Computed values

r2SCAN predicts that the (101) surface of BaLa2O2 [I4/mmm] (8.1 Å film) has an E_vac − EF of 2.22 eV. Experiment gives undoped Cu2HgSnS4 (I-42m) a band gap of 0.83 eV (powder, UV/Vis/NIR diffuse reflectance). r²SCAN0 gives Hg-site Pb (PbHg) in velikite (Cu2HgSnS4) (1 of 4 replaced) a calculated largest energy gap near the Fermi level of 1.536 eV and a calculated HOMO-LUMO gap of 1.536 eV.